Simulation summary

| Formula | Symmetry | System | Theory | Remark | Result | expt. |
|---|---|---|---|---|---|---|
| Mo3VS6Se2 | Cm, no. 8 | neutral selenium vacancy (site 2 of 2), 24-atom cell, from the pure elements | SevenNet-l3i5 (machine-learned potential) | doubtful: it includes the strain energy of another functional's geometry | formation energy 2.22 eV | - |
| beta-bismuth niobate | - | indium-on-bismuth substitution (7-fold site), 1 in 4 | revM11 | - | calculated widest gap near the Fermi level 9.435 eV; calculated gap between filled and empty levels 9.435 eV | undoped BiNbO4 (P-1): band gap = 3.36 eV (powder, diffuse reflectance) |
| tellurobismuthite (bismuth telluride) | - | - | DFT (LDA) | - | calculated widest gap near the Fermi level 0.441 eV; calculated gap between filled and empty levels 0.441 eV | band gap = 0.14 eV (rhombohedral, ceramic, 300 K, FTIR optical absorption) |
| ilmenite-type magnesium metagermanate | - | - | DFT-HSE06 | - | calculated band gap 6.00 eV | MgGeO3 (Pbca): optical gap = 5.68 eV (polycrystal, 295 K, diffuse reflectance) |